## FeNi2 in Cmmm, no. 65
LAK results
magnetization M: 1.51 μB per atom
lab value: FeNi2 (alloy, Fm-3m): saturation moment per atom 1.444 μB (2 K, SQUID)

## ScIn2GaO6 in R3, -3.6% biaxial strain in the (0001) plane, other dimensions held
r2SCAN+D3(BJ) results
E(ε) − E(0): 50.29 meV/atom
direction-averaged in-plane stress σ_ip (positive for tension): -21.00 GPa

## ordered W0.5Mo0.5SSe in Pm, no. 6, +1% equibiaxial strain in (001)
HSE06@PBE results
calculated VBM–CBM gap: 1.10 eV
lab value: W0.5Mo0.5SSe (alloy, P63/mmc): optical gap 1.74 eV (nanostructure, UV-Vis absorbance)

## CdIn2SnO6 in P-6m2, no. 187
SevenNet-l3i5 (machine-learned potential) results
E_f: -1.30 eV/atom

## ordered Hf0.5Zr0.5SiO4 in I-4m2, no. 119, uniaxial [100] strain of +2.4%, laterally clamped
PBE results
static dielectric constant κ: 13.8

## PdAu in Pm-3m, on the lattice of PdCu
PBEsol results
C44: 238.6 GPa
Hill-averaged Poisson ratio: 0.414

## Na9Sn4 in Cmcm, +3% biaxial strain in the (001) plane
r²SCAN results
atomic volume: 29.6 Å³ per atom
lab value: unstrained Na9Sn4 (Cmcm): volume 28.99 Å³/atom (diffraction)

## vanadyl phosphate (VPO5) in C2/m, no. 12, strained +1.5% in shear between [010] and [100]
PBEsol results
hole effective mass m_h* harmonically averaged over directions: 2.248 m_0
E(ε) − E(0): 0.069 meV/atom
shearing stress: 0.123 GPa

## Nb8Ni2SnSi in P422
PBE results
electronic density of states near the Fermi level (within about 0.4 eV): 0.860 states/eV per atom

## B3Al5N8 in Pm
PBEsol results
E_f: -1.13 eV/atom

## Al2CS in R3m, no. 160, -2% equibiaxial strain in (0001)
MACE-MPA-0+D3(BJ) (machine-learned potential) results
E(ε) − E(0): 12.58 meV/atom
direction-averaged in-plane stress σ_ip (positive for tension): -6.988 GPa

## K2Li2GeSe4 in Fddd
r²SCAN results
calculated VBM–CBM gap: 1.92 eV

## ordered Ta0.4Nb0.6C in R-3m, no. 166
PBE results
cell length a: 3.167 angstrom
cell parameter along the c axis: 38.81 angstrom
density: 10.35 g cm⁻³
average nearest-neighbour interatomic distance: 2.233 angstrom
minimum first-shell coordination distance d_min of Nb: 2.235 angstrom
longest center-to-vertex distance in the Nb coordination polyhedron: 2.254 angstrom

## Ti2PdZn in P4/mmm
MACE-MPA-0 (machine-learned potential) results
remark: without LO-TO splitting
highest Γ-point phonon frequency: 211 cm-1

## B6AsSb5 in P3m1, no. 156
LDA results
shear modulus (VRH average): 92.36 GPa
E_VRH: 218.5 GPa
C11: 247.2 GPa
C12: 53.80 GPa
C13: 41.02 GPa

## magnesium orthostannate (Mg2SnO4) in Pbam, no. 55
PBE results
cell length a: 5.209 angstrom
lattice parameter b: 9.943 angstrom
cell parameter along the c axis: 3.108 angstrom
density: 4.772 g cm⁻³
average nearest-neighbour interatomic distance: 2.051 angstrom
lab value: Mg2SnO4 (Fd-3m): density 4.74 g/cm³